[HSEsol] trigonal In2GaAlN4 (space group P3m1): calculated electronic band gap = 1.54 eV
[PBE] orthorhombic MoTeO6 (space group Pmn2_1) (remark: doubtful: it includes the strain energy of another functional's geometry): ΔH_f = -1.04 eV/atom
[PET-OMat-S (machine-learned potential)] orthorhombic Nb3W3Zn4 (space group Amm2), biaxially strained by -3.6% in the (010) plane: E_strain = 45.93 meV/atom, direction-averaged in-plane stress σ_ip (positive for tension) = -13.43 GPa
[PBE+U] orthorhombic Na2Ni2F7 (space group Imma): lattice constant a = 7.236 angstrom, cell length b = 10.28 angstrom, lattice parameter c = 7.477 angstrom
[PBEsol] tetragonal CaAlGaSe4 (space group I-4): volume per atom = 25.5 A^3/atom
[LAK] rhombohedral Au5Sn (space group R32), biaxially strained by +0.75% in the (0001) plane: electronic density of states near the Fermi level (within about 0.2 eV) = 0.270 states/eV per atom
[GW (G0W0@PBE)] tetragonal MgZn2O3 (space group I-4m2): calculated electronic band gap = 2.97 eV; vs measured: MgZn2O3 (alloy, P63mc): band gap 3.99 eV (film, optical transmission)
[PBEsol] hexagonal LaYH6O6 (space group P-6), biaxially strained by +1.2% in the (0001) plane: volume per atom = 9.3 A^3/atom
[r2SCAN+rVV10] 1T-HfSe2 (space group P-3m1), biaxially strained by +1.5% in the (0001) plane: volume per atom = 25.8 A^3/atom
[HSE06] trigonal SnGe6Si (space group P3m1), +1.5% axial strain in the [0001] direction (remark: doubtful: the step to a band edge, which was taken from another method's bands, may not hold here): calculated electronic band gap = 0.00 eV
[rSCAN] orthorhombic ZrGa2 (space group Fddd), same cell size and shape as ZrSn2: electronic density of states near the Fermi level (within about 0.2 eV) = 1.028 states/eV per atom
[HSE06@PBE] BiSbGa2Te6, ultrathin sheet: calculated direct gap E_g,dir = 1.043 eV
[r2SCAN] Li2TiSiO5 (space group P4/nmm), -0.75% biaxial strain in the (001) plane: calculated electronic band gap = 3.89 eV
[r2SCAN] monoclinic In3AlSb2As2 (space group C2), biaxially strained by -0.8% in the (100) plane: calculated electronic band gap = 0.54 eV
[PBEsol] cubic Ni3Sb (space group Pm-3m): bulk modulus = 192 GPa
[PET-OMat-S (machine-learned potential)] orthorhombic In2GaP2Sb (space group Imm2): volume per atom = 27.4 A^3/atom
[MACE-MPA-0 (machine-learned potential)] monoclinic W2Ta2GeSi7 (space group Pm): lowest optical phonon frequency at Γ (imaginary shown as negative) = 112.6 cm^-1
[PBEsol] CoCuAl4 (space group P4/mmm): volume per atom = 15.2 A^3/atom
[PBEsol] trigonal Nb2C (space group P-3m1), -1.5% axial strain in the [11-20] direction: electronic density of states near the Fermi level (within about 0.2 eV) = 0.458 states/eV per atom
[GFN1-xTB (tight binding)] tetragonal InGa6ScN8 (space group P-42m): lowest optical phonon frequency at Γ (imaginary shown as negative) = 81.22 cm^-1
[LDA] cubic MnS2 (space group Pa-3) (remark: doubtful: it includes the strain energy of another functional's geometry): ΔH_f = -0.73 eV/atom; vs measured: MnS2 (hauserite, Pa-3): formation enthalpy -223.8 kJ/mol, or -0.7732 eV/atom (298.15 K)
[PBEsol] GeSe, ultrathin sheet, uniaxial strain of -1% in the sheet plane, transverse to the shortest primitive vector: electron affinity = 3.45 eV
[PBEsol] tetragonal Sr2RuNbO6 (space group I4/m), -2% axial strain in the [110] direction: lattice parameter c = 7.998 angstrom, crystal density = 6.324 g/cc, avg. NN distance r_NN = 2.095 angstrom, distance from strontium to the closest atom in its first coordination shell = 2.607 angstrom, first-shell Sr bond distance (max.) = 3.015 angstrom, average lateral strain = 0.429 %
[PBEsol] monoclinic WMoSi4 (space group P2), biaxially strained by +0.5% in the (100) plane: first-shell W bond distance (max.) = 2.664 angstrom, perpendicular strain ε_⊥ along the (100) normal = -0.244 %